Mo3Sb7 in Im-3m by vdW-DF-cx => V/N 22 Å³ per atom
B31 rhodium germanide by BLYP => V/N 17 Å³ per atom; vs experimental value: volume 15.01 Å³/atom (diffraction)
AuTeI in P2₁/c by HSEsol => V/N 33 Å³ per atom; vs experimental value: volume 32.36 Å³/atom (diffraction)
SrMgSnSe4 in Fdd2 by BEEF-vdW => V/N 31 Å³ per atom; vs experimental value: volume 28.47 Å³/atom (293 K, diffraction)